According to PET-MAD-S 1.6 (machine-learned potential), orthorhombic CsPbBr3 (Pnma) has a formation energy of -1.62 eV atom⁻¹.
As measured, bulk GeS (Pnma) has a smallest direct gap of 1.7 eV (single crystal, 20 K, photoreflectance). According to rev-vdW-DF2, a sheet of orthorhombic GeS (Pnma) (3 layers) has a theoretical min. direct gap of 1.359 eV.